1. KF (space group Fm-3m), +1% uniaxial strain along [001]: GW (G0W0 from LDA) calculated E<sub>g</sub>^dir 10.16 eV; vs measured: unstrained KF (rocksalt, Fm-3m): band gap = 10.9 eV (80 K, direct, Γ15(3/2)-Γ1 interband threshold, optical absorption)
2. CaMg<sub>2</sub>Sb<sub>2</sub> (space group P-3m1): HSE06@PBE calculated E<sub>g</sub>^dir 1.987 eV
3. MgCdTe2 (space group P-4m2), -2.4% uniaxial strain along [001], other dimensions held: HSE06@PBE calculated E<sub>g</sub>^dir 2.159 eV
4. In3AlP4 (space group R3m), -1% biaxial strain in the (0001) plane: GGA-PBEsol calculated E<sub>g</sub>^dir 1.007 eV; vs measured: In3AlP4 (alloy, P63mc): band gap = 2.05 eV (nanostructure, 300 K, cathodoluminescence)
5. ScBN<sub>2</sub> (space group I4<sub>1</sub>/amd), at 5 GPa: PBE0 (remark: doubtful: the step to a band edge, which was taken from another method's bands, may not hold here) calculated E<sub>g</sub>^dir 1.743 eV
6. Ba<sub>2</sub>ZrTiO<sub>6</sub> (space group P4/mmm): RPBE calculated E<sub>g</sub>^dir 2.224 eV
7. Ca<sub>3</sub>PbF<sub>8</sub> (space group Cmmm), +3% biaxial strain in the (001) plane, other dimensions held: HSE06@PBE calculated E<sub>g</sub>^dir 6.424 eV
8. alpha-quartz SiO<sub>2</sub>, +1% uniaxial strain along [0001]: GGA-PBEsol calculated E<sub>g</sub>^dir 5.990 eV; vs measured: unstrained SiO2 (P42/mnm): optical gap = 8.75 eV (single crystal, 290 K, optical absorption threshold)
9. ordered W<sub>0.5</sub>Mo<sub>0.5</sub>O<sub>3</sub> (space group P4mm), +2% biaxial strain in the (001) plane, other dimensions held: HSE06@PBE calculated E<sub>g</sub>^dir 1.764 eV
10. InSc<sub>3</sub>Al<sub>2</sub>N<sub>6</sub> (space group P3m1): HSE06 hybrid DFT calculated E<sub>g</sub>^dir 2.752 eV
11. ordered Cd<sub>0.5</sub>Mg<sub>0.5</sub>Cl<sub>2</sub>, two-dimensional structure: PBE+D3(BJ) calculated E<sub>g</sub>^dir 4.187 eV
12. Li<sub>2</sub>TaNbO<sub>6</sub> (space group R3), +2.25% biaxial strain in the (0001) plane: r2SCAN meta-GGA calculated E<sub>g</sub>^dir 3.920 eV
13. ordered WS<sub>1.5</sub>Se<sub>0.5</sub> (space group P3m1), -1.2% biaxial strain in the (0001) plane: DFT-LDA calculated E<sub>g</sub>^dir 1.621 eV
14. KNbO<sub>3</sub> (space group P4mm), +1.6% uniaxial strain along [100]: HSE06 hybrid DFT calculated E<sub>g</sub>^dir 3.708 eV
15. Ta<sub>2</sub>O<sub>5</sub> (space group Cmmm), -0.5% biaxial strain in the (001) plane: GGA-PBEsol calculated E<sub>g</sub>^dir 2.723 eV; vs measured: unstrained Ta2O5 (Amm2): band gap = 4.0 eV (powder, diffuse reflectance)
16. Si<sub>2</sub>GeO<sub>6</sub> (space group C222), -2% uniaxial strain along [100]: PBE0@PBE calculated E<sub>g</sub>^dir 7.340 eV